Formation energy, by material and method

### antifluorite K2O
| source | value | notes |
|---|---|---|
| HSE06 | -0.972 eV/atom | calculated |
| vdW-DF3-opt2 | -1.206 eV/atom | calculated |
| PBE0 | -0.991 eV/atom | calculated |
| the RPA on formation and cohesion (on r2SCAN's orbitals) | -1.2 eV/atom | calculated |
| HSE06+D3 | -1.179 eV/atom | calculated |
| LDA | -1.289 eV/atom | calculated |
| r2SCAN | -1.167 eV/atom | calculated |
| MACE-MPA-0 (a learned potential that was trained on PBE), at its own relaxed structure and not DFT's | -0.984 eV/atom | calculated |
| measured | -361.5 kJ/mol, or -1.249 eV/atom | formation enthalpy, 298 K |
| measured | -363 kJ/mol, or -1.25 eV/atom | formation enthalpy, cubic |
| measured | -363.2 kJ/mol, or -1.255 eV/atom | formation enthalpy, antifluorite, 298 K |
| measured | -361.5 kJ/mol, or -1.2489 eV/atom | formation enthalpy, constant-enthalpy free-energy fit from 298 K |

### YbPb (P4/mmm)
| source | value | notes |
|---|---|---|
| MACE-MPA-0 (machine-learned potential) | -0.553 eV/atom | calculated |
| PET-OMat-S (machine-learned potential) | -0.38 eV/atom | calculated |
| r2SCAN | -0.642 eV/atom | calculated |
| PBEsol | -0.538 eV/atom | calculated |
| measured | -116.9 kJ/mol, or -0.6058 eV/atom | formation enthalpy, 298 K, Knudsen effusion mass spectrometry |

### RbAuBr4 (P21/c)
| source | value | notes |
|---|---|---|
| HSE06+D3 | -0.804 eV/atom | calculated |
| r2SCAN | -0.883 eV/atom | calculated |
| r2SCAN+rVV10 | -0.855 eV/atom | calculated |
| PET-OMat-S (machine-learned potential) | -0.919 eV/atom | calculated |
| PBEsol | -0.891 eV/atom | calculated |
| measured | -497.5 kJ/mol, or -0.8594 eV/atom | formation enthalpy, isoperibol solution calorimetry |

### V5Ge3 (I4/mcm)
| source | value | notes |
|---|---|---|
| optB88-vdW | -0.334 eV/atom | calculated |
| PET-OMATPES (a learned potential that was trained on r2SCAN), at its own relaxed structure and not DFT's | -0.423 eV/atom | calculated |
| PBEsol | -0.436 eV/atom | calculated |
| r2SCAN | -0.422 eV/atom | calculated |
| LDA | -0.436 eV/atom | calculated |
| PET-OMat (a learned potential that was trained on PBE), at its own relaxed structure and not DFT's | -0.367 eV/atom | calculated |
| HSE06 | -0.56 eV/atom | calculated |
| SCAN | -0.467 eV/atom | calculated |
| measured | -331.8 kJ/mol, or -0.4299 eV/atom | formation enthalpy, tetragonal, 298 K |

### Sm2O2S (P-3m1)
| source | value | notes |
|---|---|---|
| r2SCAN | -3.448 eV/atom | calculated |
| measured | -1747 kJ/mol, or -3.621 eV/atom | formation enthalpy, powder, average of compiled experimental values |

### 1T-ZrS2 (P-3m1)
| source | value | notes |
|---|---|---|
| vdW-DF-cx | -1.624 eV/atom | calculated |
| PET-OMATPES (a learned potential that was trained on r2SCAN), at its own relaxed structure and not DFT's | -1.791 eV/atom | calculated |
| MACE-MPA-0 (a learned potential that was trained on PBE), at its own relaxed structure and not DFT's | -1.514 eV/atom | calculated |
| r2SCAN | -1.793 eV/atom | calculated |
| HSE06 | -1.751 eV/atom | calculated |
| PBE | -1.566 eV/atom | calculated |
| LDA | -1.604 eV/atom | calculated |
| PBE0 | -1.76 eV/atom | calculated |
| measured | -577.4 kJ/mol, or -1.995 eV/atom | formation enthalpy, hexagonal, 298 K |
| measured | -135.3 kcal/mol, or -1.956 eV/atom | formation enthalpy, 298 K |
| measured | -577.39 kJ/mol, or -1.9948 eV/atom | formation enthalpy, α, 298 K |
| measured | -569 kJ/mol, or -1.97 eV/atom | formation enthalpy, trigonal |

### clinopyroxene ZnSiO3 (C2/c)
| source | value | notes |
|---|---|---|
| r2SCAN+rVV10 | -2.505 eV/atom | calculated |
| r2SCAN | -2.463 eV/atom | calculated |
| measured | -1262 kJ/mol, or -2.616 eV/atom | formation enthalpy, monoclinic, 298 K |

### Nd2O2S (P-3m1)
| source | value | notes |
|---|---|---|
| HSE06 | -3.237 eV/atom | calculated |
| PBE | -3.045 eV/atom | calculated |
| MACE-MPA-0 (machine-learned potential) | -3.194 eV/atom | calculated |
| r2SCAN | -3.376 eV/atom | calculated |
| r2SCAN+rVV10 | -3.422 eV/atom | calculated |
| measured | -1734 kJ/mol, or -3.594 eV/atom | formation enthalpy, powder, average of compiled experimental values |

### rock-salt YN (Fm-3m)
| source | value | notes |
|---|---|---|
| BLYP | -1.741 eV/atom | calculated |
| PBE0 | -1.823 eV/atom | calculated |
| PBE | -1.719 eV/atom | calculated |
| r2SCAN | -1.959 eV/atom | calculated |
| HSE06 | -1.811 eV/atom | calculated |
| r2SCAN+rVV10 | -2.035 eV/atom | calculated |
| PBEsol | -1.883 eV/atom | calculated |
| LDA | -2.165 eV/atom | calculated |
| measured | -71.5 kcal/mol, or -1.55 eV/atom | formation enthalpy, fcc, 298 K |

### rock-salt AgF
| source | value | notes |
|---|---|---|
| r2SCAN | -1.139 eV/atom | calculated |
| HSE06 | -1.062 eV/atom | calculated |
| B3LYP | -1.201 eV/atom | calculated |
| r2SCAN+D4 | -1.139 eV/atom | calculated |
| PBEsol | -0.837 eV/atom | calculated |
| vdW-DF3-opt2 | -0.98 eV/atom | calculated |
| LDA | -0.926 eV/atom | calculated |
| LAK | -1.452 eV/atom | calculated |
| measured | -48.5 kcal/mol, or -1.05 eV/atom | formation enthalpy, NaCl type, 298 K |

### Rb2O3 (I-43d)
| source | value | notes |
|---|---|---|
| PBE | -0.909 eV/atom | calculated |
| measured | -527.5 kJ/mol, or -1.093 eV/atom | formation enthalpy, 298 K |
| measured | -527 kJ/mol, or -1.09 eV/atom | formation enthalpy, 298.15 K |
| measured | -508.7 kJ/mol, or -1.0545 eV/atom | formation enthalpy, 298 K |

### CsCl-type CaTl (Pm-3m)
| source | value | notes |
|---|---|---|
| RPBE | -0.397 eV/atom | calculated |
| LDA | -0.565 eV/atom | calculated |
| the RPA on formation and cohesion (on r2SCAN's orbitals) | -0.399 eV/atom | calculated |
| PBE | -0.448 eV/atom | calculated |
| optB88-vdW | -0.5 eV/atom | calculated |
| r2SCAN | -0.528 eV/atom | calculated |
| PBEsol | -0.505 eV/atom | calculated |
| the RPA on formation and cohesion (on PBEsol's orbitals) | -0.44 eV/atom | calculated |
| measured | -39 kcal/mol, or -0.846 eV/atom | formation enthalpy, CsCl type, 298 K |
| measured | -163.2 kJ/mol, or -0.8457 eV/atom | formation enthalpy |

### C15 ZrFe2 (Fd-3m)
| source | value | notes |
|---|---|---|
| r2SCANh | -0.153 eV/atom | calculated |
| MACE-MPA-0 (machine-learned potential) | -0.288 eV/atom | calculated |
| HSE06 | -0.147 eV/atom | calculated |
| PBEsol | -0.313 eV/atom | calculated |
| PBE0 | -0.154 eV/atom | calculated |
| PBE | -0.296 eV/atom | calculated |
| LDA | -0.242 eV/atom | calculated |
| r2SCAN+rVV10 | -0.203 eV/atom | calculated |
| measured | -75 kJ/mol, or -0.26 eV/atom | formation enthalpy |

### orthorhombic Sr2Si (Pnma)
| source | value | notes |
|---|---|---|
| PBE+D3(BJ) | -0.516 eV/atom | calculated |
| r2SCAN | -0.463 eV/atom | calculated |
| the RPA on formation and cohesion (on r2SCAN's orbitals) | -0.44 eV/atom | calculated |
| HSEsol | -0.425 eV/atom | calculated |
| PBE | -0.371 eV/atom | calculated |
| HSE06 | -0.4 eV/atom | calculated |
| PET-OMAD-S (machine-learned potential) | -0.399 eV/atom | calculated |
| the RPA on formation and cohesion (on PBEsol's orbitals) | -0.42 eV/atom | calculated |
| measured | -119.1 kJ/mol, or -0.4115 eV/atom | formation enthalpy, powder, 298 K, Knudsen effusion mass spectrometry and weight loss |

### larnite (Ca2SiO4)
| source | value | notes |
|---|---|---|
| LDA | -3.418 eV/atom | calculated |
| r2SCAN | -3.313 eV/atom | calculated |
| the RPA on formation and cohesion (on r2SCAN's orbitals) | -3.34 eV/atom | calculated |
| r2SCAN0 | -3.351 eV/atom | calculated |
| HSE06 | -3.139 eV/atom | calculated |
| r2SCAN+rVV10 | -3.371 eV/atom | calculated |
| measured | -2255 kJ/mol, or -3.339 eV/atom | formation enthalpy, β (larnite), 298.15 K |
| measured | -538 kcal/mol, or -3.333 eV/atom | formation enthalpy, β, single crystal, 298 K |
| measured | -551.1 kcal/mol, or -3.414 eV/atom | formation enthalpy, β, 298 K |

### Fe3Al2Si3O12 garnet
| source | value | notes |
|---|---|---|
| PBEsol | -2.26 eV/atom | calculated |
| LDA | -2.485 eV/atom | calculated |
| PBE0 | -2.585 eV/atom | calculated |
| PBE | -2.196 eV/atom | calculated |
| r2SCAN+rVV10 | -2.612 eV/atom | calculated |
| r2SCAN | -2.558 eV/atom | calculated |
| vdW-DF-cx | -2.324 eV/atom | calculated |
| HSE06 | -2.573 eV/atom | calculated |
| measured | -1267.2 kcal/mol, or -2.7476 eV/atom | formation enthalpy, almandine |
| measured | -5261.3 kJ/mol, or -2.7265 eV/atom | formation enthalpy, almandine, 298 K |
| measured | -5265.5 kJ/mol, or -2.7287 eV/atom | formation enthalpy, almandine, 298 K, assessed for consistency with phase equilibria |